Calculated properties

| Crystal | Symmetry | Theory | Result | measured |
|---|---|---|---|---|
| barium monoferrite (BaFe<sub>2</sub>S<sub>4</sub>) | - | r2SCAN meta-GGA | bulk modulus 31 GPa | - |
| CsFeO2 | Pbca | HSE06 hybrid DFT | largest atomic moment 3.71 μB; magnetisation 0.00 T; lead of parallel spins over the best other order -337 meV per magnetic atom | ordered moment 3.9 μB (for Fe, neutron powder diffraction) |